Task: estimate the DFT-r2SCAN result for Pb7Ti3O7I12 (space group No. 147).
Answer: shear modulus μ 8 GPa and Young's modulus 20 GPa

Task: estimate the DFT-HSE06 result for NaSbO2(OH)2 (space group No. 12).
Answer: calculated bandgap 4.57 eV

Q: What does DFT-r2SCAN give for the (113) facet of Ti-W-Fe-Al compound TiWFe4Al2 (space group No. 123) (NM calculation)?
A: The surface energy σ is 3.41 J/m².

Q: What does DFT-r2SCAN give for Ti8AlB18 (space group P6/mmm)?
A: The density ρ is 4.38 g/cm^3, the ΔE vs. competing phases is 7 meV atom⁻¹, the cohesive energy per atom is 6.64 eV atom⁻¹ and the electronic DOS g(EF) is 0.11 per eV per atom.

Task: estimate the DFT-r2SCAN result for La6Zr3N10 (lanthanum zirconium nitride) (space group No. 12).
Answer: density ρ 6.47 g/cm^3, ΔE vs. competing phases 64 meV atom⁻¹ and cohesive energy per atom 6.25 eV atom⁻¹

Task: estimate the DFT-HSE06 result for NaSr3SiS3 (space group I-43m).
Answer: calculated bandgap 2.22 eV

Task: estimate the DFT-r2SCAN result for CrB2O6 (space group No. 2).
Answer: density ρ 2.26 g/cm^3 and cohesive energy per atom 5.76 eV atom⁻¹

Task: estimate the DFT-r2SCAN result for the (121) facet of Fe-Pt-Al compound Fe2Pt3Al (space group No. 11).
Answer: work function φ 4.85 eV

Task: estimate the DFT-r2SCAN result for HfGaAlGe (hafnium gallium aluminum germanide) (space group No. 119).
Answer: bulk modulus B0 112 GPa

Task: estimate the DFT-r2SCAN result for Ni6Si2B (21-31) (space group No. 189) (NM calculation).
Answer: surface energy σ 2.30 J/m²

Q: What does DFT-r2SCAN give for the (01-18) surface of Sc2ZrWRu4 (space group R-3m)?
A: The surface energy σ is 2.38 J/m².

Q: What does DFT-r2SCAN give for Ba6Cu4Sc3InO10S4 (space group Amm2)?
A: The shear modulus μ is 48 GPa and the Young's modulus is 124 GPa.

Task: estimate the RPBE result for the (010) surface of ScCo2RuB2 (space group Cmmm).
Answer: ΔE_ads of undissociated N2 at the RPBE level -1.18 eV

Task: estimate the DFT-HSE06 result for ZnVF7 (zinc vanadium fluoride) (space group No. 74).
Answer: calculated minimum direct band gap 3.44 eV

Q: What does DFT-r2SCAN give for Ta6Au7C4 (tantalum gold carbide) (space group No. 166)?
A: The shear modulus μ is 75 GPa and the Young's modulus is 200 GPa.

Q: What does DFT-r2SCAN give for AgCO3 (110) (space group No. 63)?
A: The surface energy σ is 0.08 J/m².

Q: What does r²SCANh give for MgBeS2 (space group I-42d)?
A: The calculated bandgap is 4.23 eV.

Task: estimate the DFT-r2SCAN result for Li3TaO4 (lithium tantalum oxide) (space group No. 217).
Answer: magnetic moment per atom 0.00 μB/atom

Task: estimate the DFT-r2SCAN result for Ti4WC4N (space group P63/mmc).
Answer: enthalpy of formation -1.04 eV atom⁻¹

Task: estimate the DFT-r2SCAN result for ScAlO3 (space group C2/m).
Answer: mean atomic volume 11.2 Å³ per atom
Measurements on ScAlO3 (Pnma) find a volume of 9.30 Å³/atom (283 K, diffraction).

Q: What does DFT-HSE06 give for Y7As3Se6 (space group No. 12)?
A: The calculated bandgap is 0.44 eV.

Task: estimate the DFT-r2SCAN result for V3B4 (space group Immm).
Answer: density ρ 5.51 g/cm^3, ΔE vs. competing phases 6 meV atom⁻¹, cohesive energy per atom 6.42 eV atom⁻¹ and electronic DOS g(EF) 0.38 per eV per atom
Experiment gives it a density of 5.43 g/cm³ (orthorhombic, theoretical (X-ray) density).

Q: What does DFT-HSE06 give for Ba2InAs2F (space group No. 122)?
A: The calculated bandgap is 1.44 eV.

Q: What does DFT-r2SCAN give for Ra4TiO6 (space group Cmcm)?
A: The average surface energy of the equilibrium crystal shape is 0.47 J/m², the dominant facet family's share of the equilibrium crystal shape (ECS) area is 48 %, the equilibrium crystal shape (ECS) flatness is 1.64, the Wulff shape elongation is 1.09, the Wulff crystal sphericity is 0.82 and the nanoparticle formation energy (size 5 nm) is -2.831 eV atom⁻¹.

Task: estimate the r²SCAN+rVV10 result for GaAlSe3 (space group P31c).
Answer: density ρ 4.69 g/cm^3, ΔE vs. competing phases 21 meV atom⁻¹ and cohesive energy per atom 3.80 eV atom⁻¹

Task: estimate the r²SCAN+rVV10 result for WSi2N4 (space group No. 194).
Answer: density ρ 6.87 g/cm^3, ΔE vs. competing phases 27 meV atom⁻¹ and cohesive energy per atom 6.46 eV atom⁻¹

Q: What does DFT-r2SCAN give for Zr4ON3 (space group No. 221)?
A: The shear modulus μ is 136 GPa and the Young's modulus is 345 GPa.

Q: What does DFT-r2SCAN give for the (221) surface of Pd4Sb (space group C2/m)?
A: The work function φ is 4.81 eV.

Q: What does DFT-HSE06 give for MgNiIr5CdB2 (space group No. 10)?
A: The mean atomic volume is 13.1 Å³ per atom.

Q: What does r²SCAN+rVV10 give for TiSi2-type TiGe2?
A: The calculated bandgap is 0.00 eV.
In experiments on it, the band gap is 0 eV (metallic, no gap).

Task: estimate the DFT-r2SCAN result for RuSn4Te2 (ruthenium tin telluride) (space group No. 164) (remark: the magnetic order is undecided).
Answer: magnetic moment per atom 0.13 μB/atom

Task: estimate the DFT-r2SCAN result for Pd5Tl3 (space group P-3m1).
Answer: density ρ 13.38 g/cm^3, ΔE vs. competing phases 79 meV atom⁻¹, cohesive energy per atom 3.53 eV atom⁻¹ and electronic DOS g(EF) 0.35 per eV per atom